Computed values

crystal & symmetry & functional & result & observed \\
\hline
orthorhombic Bi₂O₄SSi & Pca2₁ & HSE & theoretical Eg^dir 3.28 eV; theoretical E_gap with SO coupling 2.58 eV; density ρ 6.59 g cm⁻³; E_hull (compound itself excluded from the hull) 88 meV per atom & - \\
monoclinic ordered Hf₀.₅Zr₀.₅O₂ & P2₁/c & HSE & theoretical Eg^dir 5.31 eV & - \\
cubic silicon dioxide & Ia3̄d & HSE & theoretical Eg^dir 7.47 eV & SiO2 (P42/mnm): optical gap = 8.75 eV (single crystal, 290 K, optical absorption threshold) \\
tetragonal AlGeLaO₆Sr & P4mm & GGA-PBEsol & theoretical Eg^dir 3.00 eV & - \\
orthorhombic B₅C₂N₃Sr & Cmcm & HSE & theoretical Eg^dir 1.65 eV; theoretical E_gap with SO coupling 1.57 eV & - \\
monoclinic ordered Sn₀.₂₅Ge₀.₂₅Si₀.₅H & Pm & HSE & theoretical Eg^dir 1.81 eV; theoretical E_gap with SO coupling 1.78 eV & - \\
monoclinic Mg₅O₉Zn₄ & C2/m & HSE & theoretical Eg^dir 4.80 eV & - \\
orthorhombic sodium dimolybdate & Cmce & HSE & theoretical Eg^dir 4.58 eV & - \\